Na2TlSbSe4 (I-42m, tetragonal) by HSE06 -> calculated band gap 2.6 eV
TiV2 (Cmmm) by r²SCAN -> DOS near EF (about ±0.2 eV) 1.358 states/eV per atom
Pt2PdSn (Pmmm, orthorhombic), in the Pt2PdAl lattice by r2SCAN+SOC -> DOS near EF (about ±0.4 eV) 0.288 states/eV per atom
In3AlPAs3 (R3m) by LDA -> formation energy from the elements -0.3 eV/atom
wurtzite BN, +2.4% strain along the [11-20] axis, no transverse cell relaxation by LDA -> calculated direct gap Eg,dir 7.782 eV; vs observed: BN (hexagonal (layered), P63/mmc): smallest direct gap = 6.42 eV (film, 300 K, photocurrent excitation spectroscopy)
ScAlN2 (P3m1), -2.25% uniaxial strain along [11-20], other dimensions held by DD-PBE0 -> calculated band gap 4.5 eV
ReRuRhGe (F-43m, cubic) by r²SCAN -> mean atomic volume 14 Å³ per atom
TiGeSi2O8 (Immm, orthorhombic), (001) biaxial strain, ε = -0.8% by rigid-ion Morse (force field) -> energy relative to the unstrained structure 2.522 meV atom⁻¹, average in-plane stress (tensile positive) -5.625 GPa
AlScIn2N4 (I4/mmm, tetragonal), at 8 GPa by PET-OMAD-S (machine-learned potential) -> mean atomic volume 11 Å³ per atom
Cd2SnPbGe2P2As2 (P1, triclinic) by PBEsol -> mean atomic volume 24 Å³ per atom
Na3Ba3P2Sb (P-62m, hexagonal) by r²SCAN -> mean atomic volume 30 Å³ per atom
SrCu3O4 (Cmmm), -1% uniaxial strain along [010] by r²SCAN -> mean atomic volume 13 Å³ per atom